Calculated properties

With r²SCAN+rVV10 on rev-vdW-DF2 geometries, we obtain for an ordered monolayer of the carboxylic acid C13H23F3O2 (R-COOH → RCOO* + ½ H2, R = 12,12,12-trifluorododecyl) on adsorbate-free Ru(0001) surface (packing density 3.17 molecules/nm², 1 per supercell) (remark: this kind of calculation missed its lab check; such changes were mostly too negative) a change in work function after coating (Δφ) of -0.21 eV. With rev-vdW-DF2//r²SCAN+rVV10, we obtain for the reaction HfCp2Me2 → Hf(C5H5)2Me* + Me* (HfCp2Me2 = bis(cyclopentadienyl)dimethylhafnium) at a full inhibitor layer of (dimethylamino)trimethylsilane (bound by SiMe3(NMe2) → SiC5H14N* + ½ H2; 2.0 per nm²), less one molecule per cell, on W(110) (clean surface) (1.48 nm² surface unit cell) (remark: not checked against measurements) a reaction energy to the adsorbed products, relative to the separated reactants of -1.87 eV. Calculations on the reaction N-H* + SiH2(NHtBu)2 → N-SiH2(NHtBu)* + tBuNH2 (first ligand exchange) on β-Si$_{3}$N$_{4}$(0001) surface with 6.0 NH$_{2}$/nm² and 6.0 NH/nm² (surface cell area 1.50 nm²) with HSE06-D3(BJ)//r²SCAN+rVV10 (remark: r2SCAN+rVV10 missed its lab check on barriers) yield an activation barrier from the adsorbed state of 1.41 eV, an apparent barrier referenced to separated reactants of 0.66 eV, an E$_{a}$,rev (from adsorbed products) of 1.75 eV and an energetic span δE, max(E$_{j}$ − E$_{i}$) with state j after state i, desorption included of 1.41 eV. With HSE06, we obtain for a-In$_{2}$O$_{3}$:O_i (site geometry at q = 0: peroxide, O(1)–In 2.16, 2.22 Å, O(2)–In 2.11, 2.33, 2.53 Å) (remark: a learned potential made the glass; not checked against measurements, and a related check on crystals missed; a single hole may be bound too weakly; one site in one model) an effective Hubbard correlation energy U of the defect of -0.73 eV. With LAK on r²SCAN geometries, we obtain for a Ga atom (bonded to 4 O; 3.92 Å from the defect) at interstitial H (charge +1; as a hydroxyl; nearest metals In at 2.7 Å, Ga at 2.7 Å, In at 2.7 Å, Ga at 2.8 Å and In at 2.9 Å) in a-InGaO (In:Ga = 1:1) (remark: such values missed their lab check; a learned potential made the glass; includes a lasting rearrangement of the glass) a ⁷¹Ga QCC (C_Q) of 8.6 MHz. With CCSD(T)//ωB97X-D3(BJ), we obtain for gaseous AsHMe (name: hydrido(methyl)arsenic) an adiabatic ionisation energy of 8.50 eV. With harmonic transition-state theory on optB88-vdW//rev-vdW-DF2, we obtain for splitting of chemisorbed SiHI$_{3}$ into adsorbed SiI$_{3}$ and a hydrogen adatom on Si-terminated NbSi$_{2}$(10-12) (remark: the same calculation in rev-vdW-DF2 missed its lab check on barriers; an adsorbate has partly split; the path may rise further; only an estimate, as no saddle converged) a 200 °C forward rate constant, log10(k/s⁻¹) of 9.7, a 300 °C forward rate constant, log10(k/s⁻¹) of 10.2 and a 400 °C forward rate constant, log10(k/s⁻¹) of 10.6. With optB88-vdW//r²SCAN+rVV10, we obtain for the reaction CoCp2 → C10H9Co* + H* (by C-H scission; CoCp2 = bis(cyclopentadienyl)cobalt) at a full inhibitor layer of butanethiol (bound by BuSH → C4H9S* + ½ H2; 6.1 per nm²) on Cu(111) (clean surface) (1.48 nm² surface unit cell) (remark: not checked against measurements; a structure isn't fully relaxed; a surface atom is drawn up, over an unknown barrier; from a constrained structure, not a true saddle; includes a rearrangement of the surface; the inhibitors move aside, over an unknown barrier) a transition-state energy referenced to the reactants at infinite separation of 3.25 eV, an E$_{a}$ from the adsorbed state of 3.75 eV and a TS energy on the inhibited surface relative to that on the uninhibited surface, each at its best site of 3.24 eV. Calculations on the dissociation of adsorbed CH$_{2}$C into adsorbed CHC and H on I-precovered Ir(111) (3.9 I atoms per nm²) (1.03 nm² surface supercell) with RPBE//rev-vdW-DF2 yield an energy barrier for the surface reaction from the adsorbed initial state of 1.64 eV, an E$_{TS}$ − E(separately adsorbed products) of 0.62 eV and a transition-state destabilisation relative to the clean surface, both energies referenced to the gas (positive = less stable) of 0.63 eV. Calculations on Cl_O in amorphous In-Ga-Zn-O (In:Ga:Zn = 1:3:6) (E$_{F}$ at the CBM, chemical potentials referenced to ½Cl$_{2}$ and ½O$_{2}$) with HSE06 (remark: a learned potential made the glass; not checked against measurements; some of its traps are shallow in r2SCAN, and may ionise in a larger cell) yield a formation energy spread (1σ) over sites at charge -1 of 1 eV. Calculations on B2 IrAl (Pm-3m) with RPA@PBEsol//rev-vdW-DF2 (remark: not checked against measurements) yield an enthalpy of formation of -1.0 eV/atom. Experimentally, it has a formation enthalpy of -185.5 kJ/mol (powder, direct synthesis calorimetry). Calculations on HCOOH adsorbed on amorphous Al2O3 with 7.2 OH per nm² (1.11 nm² cell) with transition-state theory on ωB97M-V//r²SCAN+rVV10 (remark: not checked against measurements; includes a surface proton's move; one patch of a glass that a learned potential made; the slab has a lower form) yield an Arrhenius E$_{des}$ for intact molecular desorption at 250 °C of 1.17 eV, a lg(k$_{des}$/s⁻¹), molecular desorption, T = 150 °C of 3.7, a lg(k$_{des}$/s⁻¹), molecular desorption, T = 250 °C of 6.3, a lg(k$_{des}$/s⁻¹), molecular desorption, T = 350 °C of 8.1 and a lg(k$_{des}$/s⁻¹), molecular desorption, T = 450 °C of 9.4. With HSE06 on r²SCAN+rVV10 geometries, we obtain for Ti-doped tetragonal ZrO$_{2}$ (P42/nmc) with 6.25% of the cation sites substituted (in-plane lattice fixed to the polar phase's (111) plane at -2% biaxial strain, most stable orientation of this phase, one Zr$_{30}$Ti$_{2}$O$_{64}$ special quasirandom structure) (remark: not checked against measurements) a calculated bandgap energy (counting any defect levels) of 5.1 eV. Calculations on vacancy-mediated gold diffusion in MoSi$_{2}$ (I4/mmm) (Si sublattice, paired with V_Si, rich limits at the elemental references or the onset of spontaneous vacancy formation, other compounds not considered) with PBEsol on r²SCAN geometries (remark: the same calculation in r2SCAN missed its lab check; may not be converged with the cell's size; diffusion in real samples may be far faster) yield a Q with thermal equilibrium vacancies (Mo-rich limit) of 2.57 eV and a Q with thermal equilibrium vacancies (Si-rich limit) of 3.47 eV. Calculations on gaseous CH3C(CH2)CO with ωB97M-V//ωB97X-D3(BJ) (remark: not checked against measurements) yield an adiabatic ionisation energy of 6.66 eV. Calculations on interstitial Ru in monoclinic HfO2 (P21/c) (net spin 0 μB at charge 0 and 1 μB at charge -1, in a metastable form at charge -1) with HSE06 (remark: one charge is never the lowest (negative U)) yield a generalized coordinate change ΔQ, charge states 0/-1 of 2.08 amu^½ Å and a largest atomic displacement between the 0 and -1 charge states of 0.10 angstrom. Calculations on gaseous RhBr(CO)3 (name: bromotricarbonylrhodium) with binary-encounter-Bethe (BEB) theory on Hartree-Fock orbitals with an ωB97M-V threshold (remark: not checked against measurements; Hartree-Fock's electronic state may differ from DFT's) yield a maximum total electron ionization cross section σ$_{max}$ of 16.1 Å² and a position of the maximum in the electron ionisation cross-section of 84 eV. With one-shot HSE06 on r²SCAN+rVV10 orbitals and geometries, we obtain for a freestanding (011)-oriented ZrO$_{2}$ thin film 8 cation layers thick, cut from the ferroelectric orthorhombic Pca2_1 phase (c as the polar axis, uptake of 1 NH$_{3}$ per surface in a 38 Å² cell) (remark: not checked against measurements) an energy of the uncleaved crystal above the bulk monoclinic phase (space group P21/c) of 62.4 meV per cation. Calculations on the second transition state in the aqueous cleavage of the Si-O bond of Si(OH)3-OC2H5 (a cluster model of deposited SiO2) by acid hydrolysis with H3O⁺ (3 further explicit waters, etchant at 1 mol/L, associative path; at this point: Si-O breaks and H transfer) with ωB97M-V/SMD//B3LYP-D4 yield a Si-O Wiberg bond order (bond to the leaving group) of 0.31, an IAO-derived charge of the silicon center of 1.90 e and a leaving O atom charge (IAO) of -0.57 e. With r2SCAN, we obtain for Na impurity in Mo (Im-3m) (remark: this method missed its lab check on differences between solutes) an equilibrium vacancy-mechanism diffusion activation energy Q, measured from its lowest-energy site of 4.16 eV. With PBE0-D3(BJ)//ωB97X-D3(BJ), we obtain for the entrance-channel complex of the gas-phase MoCl$_{4}$ + Si$_{2}$H$_{6}$ → Mo(SiH$_{3}$)$_{2}$Cl$_{4}$ oxidative addition (total spin 1) (remark: not checked against measurements) an enthalpy relative to the separated reactants at 298 K of -17.0 kJ mol⁻¹. With r2SCAN, we obtain for a Ga atom (neighbours O at 1.87, 1.90, 1.94 and 2.08 Å; H at 1.69 Å; nearest metal Ga at 2.85 Å; 1.69 Å from the defect) at interstitial H (charge -1; as H on metal; nearest metals Ga at 1.7 Å, Ga at 1.8 Å, Ga at 3.2 Å, Ga at 3.3 Å and Ga at 3.6 Å) in a-GaZnO (Ga:Zn = 2:1) (remark: such values missed their lab check; a learned potential made the glass; usually not the lowest form at this charge; includes a lasting rearrangement of the glass) a ⁷¹Ga QCC (C_Q) of -11.6 MHz and a η$_{Q}$ of 0.68. Calculations on gaseous [InMe2(OMe)]2 with PBE0-D3(BJ) yield a dipole moment μ of 0.01 D, an orbital energy of the HOMO of -6.86 eV, a calculated energy difference between the LUMO and the HOMO of 6.35 eV, a ZPE correction to the electronic energy of 593.0 kJ mol⁻¹, a molar entropy under standard conditions of pressure, 298 K of 616 J/(mol K) and a harmonic frequency of the strongest IR band of 1103 cm-1. With transition-state theory on r²SCAN+rVV10 (no better than guessing on published processes), we obtain for the initial uptake of bis(ethylcyclopentadienyl)ruthenium after the inhibitor pyridine (100 Pa; a full layer wherever it stays) on clean TiN(100) slab versus an a-Si$_{3}$N$_{4}$ slab with mixed termination (4.3 NH$_{2}$ + 4.3 NH per nm²) (10 Pa precursor partial pressure) (remark: this method missed its lab check on sticking probabilities; first steps on ideal surfaces, not a film's selectivity; one patch of a glass that a learned potential made; the slab has a lower form; this approach missed its lab check on selectivity; uptake on Si3N4 is rough; uptake on TiN(100) may be too low) a log10(rate on TiN(100) / rate on Si$_{3}$N$_{4}$) at 150 °C of -71.7, a log10(rate on TiN(100) / rate on Si$_{3}$N$_{4}$) at 250 °C of -57.9 and a log10(rate on TiN(100) / rate on Si$_{3}$N$_{4}$) at 350 °C of -48.5. Calculations on an In atom (bonded to 4 O and 1 H; to 5 O without the defect; 2.14 Å from the defect) at an O vacancy holding one H (charge +1; as H on metal; the missing O was bonded to 3 In; nearest metals In at 1.9 Å, In at 2.1 Å, In at 2.1 Å, Zn at 3.2 Å and Zn at 3.4 Å) in reduced-density amorphous InGaZnO$_{4}$ (ρ = 4.75 g cm⁻³) with LAK on r²SCAN geometries (remark: such values missed their lab check, which had only other elements; a learned potential made the glass) yield a C_Q (e²qQ/h) of ¹¹⁵In of 316 MHz. Calculations on the reaction Si-H + NH3 → Si-NH2 + H2 of one molecule with one Si-H bond in Si$_{44}$N$_{62}$H$_{26}$ supercell representing amorphous SiN:H with 20 at% H (at one 1.46 Å bond picked as typical, with the attacked Si bonded to 1 H and 3 N, and the leaving H to 1 Si, with the molecule beside it, before it reacts) with r²SCAN+rVV10 (remark: the glass is a bond-switching model) yield a q$_{Bader}$(attacked Si) of 2.92 e, an atoms-in-molecules (AIM) net charge of the leaving hydrogen of -0.64 e, a Bader charge on the N atom of the molecule of -1.22 e and a q$_{Bader}$(transferred H) of 0.42 e. Calculations on an isolated pair of neutral Ar and Cs atoms (lowest electronic state found, head-on collision, by centre-of-mass energy) with scalar-relativistic r²SCAN (remark: not checked against measurements) yield a minimum internuclear distance at a collision energy of 1000 eV of 0.601 angstrom and a minimum internuclear distance at a collision energy of 3000 eV of 0.4077 angstrom. Calculations on a freestanding 3.06 nm thick membrane with (111) surface orientation, made of TiN (Fm-3m) (25 atomic layers, Ti-terminated on both sides, T = 300 K, transport along [1-21]) with r2SCAN (remark: not checked against measurements; magnetic here, unlike the bulk, perhaps spuriously) yield a ballistic conductance divided by width (G$_{b}$/W) of 27.1 G₀/nm, a ballistic conductance normalised to cross-sectional area of 0.688 ×10¹⁵ S/m², a ballistic conductance per unit area relative to bulk of 0.537, a ratio of electrical conductivity to that of the bulk for a common constant relaxation time of 0.352 and a majority-spin ballistic conductance fraction G$_{maj}$/(G$_{maj}$ + G$_{min}$) of 48 %. Calculations on the aqueous cleavage of the Si-Si bond of Si(SiH3)(OH)2-SiH3 (a cluster model of silicon) by HF with acetic acid (3 further explicit waters, etchant at 1 mol/L, its parts already together, associative path) with LC-ωPBE-D3(BJ)/SMD//B3LYP-D4 (remark: this method missed its lab check) yield a Gibbs free energy barrier at 25 °C (largest rise from the reactants or any preceding minimum) of 82.0 kJ mol⁻¹ and a log10(k$_{Eyring}$/s⁻¹) per bond at 25 °C with 1 mol/L pre-associated etchant of -1.6. Calculations on an isolated pair of neutral Sn and Au atoms (lowest electronic state found, spin-unrestricted) with scalar-relativistic r²SCAN yield a net number of unpaired spins at a separation of 1 Å of 1, a net number of unpaired spins at a separation of 1.1 Å of 1, a net number of unpaired spins at a separation of 1.2 Å of 3, a net number of unpaired spins at a separation of 1.3 Å of 3, a net number of unpaired spins at a separation of 1.4 Å of 3 and a net number of unpaired spins at a separation of 1.5 Å of 1. With HSE06 ΔSCF on r²SCAN+rVV10 geometries, we obtain for a surface O atom (bonded to Si, and to Hf of the adsorbate; 0.4 Å below the adsorbate-free surface's top heavy atom) beside the adsorbed product of the step O-HfCl3* + iPrOH → O-HfCl2(OiPr)* + HCl (earlier: HfCl4 binds at O-H and loses Cl as HCl) on (101) face of alpha-cristobalite SiO$_{2}$ carrying 4.9 hydroxyls per square nanometre as single silanols (adsorbate coverage of 0.61 per nm²) (remark: its lab check passed, but had no case like this; the product may have lower forms) an E$_{B}$(O 1s) (adsorbate-free surface E$_{vac}$ = 0, calibrated to one experimental line) of 537.02 eV and an O 1s core-level shift with respect to the substrate line of -0.93 eV. With PBE0-D3(BJ)//ωB97X-D3(BJ), we obtain for gaseous SiCl2(OH2) (name: aquadichlorosilicon) (remark: not checked against measurements) an IP_vert of 9.06 eV, an adiabatic ionisation energy of 8.05 eV, an EA_ad (anion is a loosely bound fragment complex) of 1.23 eV and an E(neutral) − E(anion) at the optimised anion geometry (weakly bound fragments) of 1.96 eV.